When Nb1 P1 S4 (I-4) is calculated with PBEsol, the a is 5.588 angstrom, the lattice constant c is 9.458 angstrom, the ρ is 2.835 g/cm³, the average nearest-neighbor distance is 2.165 angstrom and the shortest interatomic contact is 2.135 angstrom.

When Te on the Bi site in Bi2 Ca4 O1 (I4/mmm) (10% Te-doped) is calculated with PBEsol, the a is 4.681 angstrom, the lattice constant c is 16.43 angstrom, the ⟨dNN⟩ (dopant site, 9-fold coordination) is 3.330 angstrom and the relative change in volume per atom is -0.105 %.

We ran PBEsol on a (11-20)-oriented slab of B1 P1 Ta2 (ca. 8 Å thick, in the ordered crystal's own setting) and found that its a is 5.773 angstrom, its unit-cell parameter b is 6.073 angstrom, its average nearest-neighbor distance is 2.269 angstrom and its vertical distance between the top and bottom atoms is 7.255 angstrom.

When Ge1 Si11 (Pmm2) is calculated with r2SCAN, the a is 3.859 angstrom, the unit-cell parameter b is 11.58 angstrom and the lattice constant c is 5.451 angstrom.

In the lab, Cr3Ge (Pm-3n) shows a = 4.614 Å (β-W type). When A15 Cr3Ge is calculated with PBEsol, the a is 4.528 angstrom.

When C5 Pb1 Si4 (R3m) is calculated with PBEsol, the a is 3.197 angstrom, the lattice constant c is 39.69 angstrom, the ρ is 5.382 g/cm³, the average nearest-neighbor distance is 1.903 angstrom and the average nearest-neighbor distance around Si (CN = 4) is 1.924 angstrom.

When In1 N5 Sc2 Y2 (C2/m) is calculated with PBE, the a is 10.94 angstrom, the unit-cell parameter b is 3.339 angstrom and the lattice constant c is 8.193 angstrom.

When Zn on the Si site in Si2 V1 (P3112) (site fraction 1/18) is calculated with r2SCAN, the a is 4.544 angstrom, the lattice constant c is 6.339 angstrom, the ⟨dNN⟩ (dopant site, 10-fold coordination) is 2.585 angstrom and the relative change in volume per atom is 0.806 %.

When Se on the P site (next to 1 Ga and 3 In) in Bi1 Ga1 In2 P2 (P3m1) (ε_biaxial = -1%, strain plane (0001) in the ordered-cell basis, Se doping level 25%) is calculated with PBEsol, the a is 4.213 angstrom, the lattice constant c is 10.84 angstrom, the ⟨dNN⟩ (dopant site, 4-fold coordination) is 2.678 angstrom and the relative change in volume per atom is 3.272 %.

When Sn on the Al site (next to 2 As and 2 P) in Al4 As3 P1 (Amm2) (site fraction 1/32) is calculated with r2SCAN, the a is 3.988 angstrom, the unit-cell parameter b is 7.973 angstrom, the lattice constant c is 11.27 angstrom, the ⟨dNN⟩ (dopant site, 4-fold coordination) is 2.596 angstrom and the relative change in volume per atom is 0.613 %.

When LiPdGa2 (Fm-3m) is measured, a = 6.055 Å (diffraction). We ran PBEsol on LiPdGa2 (Fm-3m) and found that its a is 6.083 angstrom.

We ran r2SCAN on Zn substituting for Mg in Au2Mg (I4/mmm) (20% Zn) and found that its a is 3.423 angstrom, its ⟨dNN⟩ (dopant site, 10-fold coordination) is 2.819 angstrom and its relative change in volume per atom is -1.194 %.